Melting point: theory against experiment

KI (Fm-3m): calculated: DFT (r2SCAN) 850.2 K | experiment: 954 K (evaluated literature value); 693 °C, or 966 K (NaCl type)
chalcopyrite CuInS2 (I-42d): calculated: DFT (PBEsol) 1132 K | experiment: 1400 K (chalcopyrite)
CsCl-type RuTi: calculated: DFT (r2SCAN) 2482 K; DFT (PBEsol) 2488 K | experiment: 2130 °C, or 2403 K (B2, congruent, approximate); 2120 °C, or 2393 K (CsCl type)
B2 ZrRu: calculated: DFT (r2SCAN) 2422 K; DFT (PBEsol) 2301 K | experiment: 2403 K; 2100 °C, or 2373 K (CsCl type)
CaZn2 (Imma): calculated: DFT (PBEsol) 961 K | experiment: 977 K; 690 °C, or 963 K
InI (Cmcm): calculated: DFT (r2SCAN) 472.5 K | experiment: 364.4 °C, or 637.5 K; 638 K; 637 K (orthorhombic)
hexagonal Ti5Si3: calculated: PET-MAD, by thermodynamic integration, by a universal potential 2566 K | experiment: 2120 °C, or 2393 K; 2403 K; 2125 °C, or 2398 K (congruent, assessed average)
chalcopyrite CuGaSe2: calculated: DFT (PBEsol) 1093 K | experiment: 1310 K (chalcopyrite); 1070 °C, or 1343 K (chalcopyrite); 1040 °C, or 1313 K (chalcopyrite); 1090 °C, or 1363 K (incongruent, peritectic reaction)
CuAl2-type Zr2Ni: calculated: DFT (r2SCAN) 1236 K | experiment: 1393 K; 1440 K (CuAl2 type (C16))
cubic Mg2Sn: calculated: DFT (r2SCAN) 1138 K | experiment: 773 °C, or 1046 K (anti-CaF2 type); 1051 K
D019 Ti3Sn (P63/mmc): calculated: DFT (r2SCAN) 1857 K; DFT (PBEsol) 1788 K | experiment: 1666 °C, or 1939 K; 1663 °C, or 1936 K (congruent, optical pyrometry incipient melting); 1943 K (quoted from the Ti-Sn phase diagram)
B1 KBr: calculated: DFT (r2SCAN) 908.5 K | experiment: 1007 K (CRC Handbook value); 742 °C, or 1015 K (rock-salt); 735 °C, or 1008 K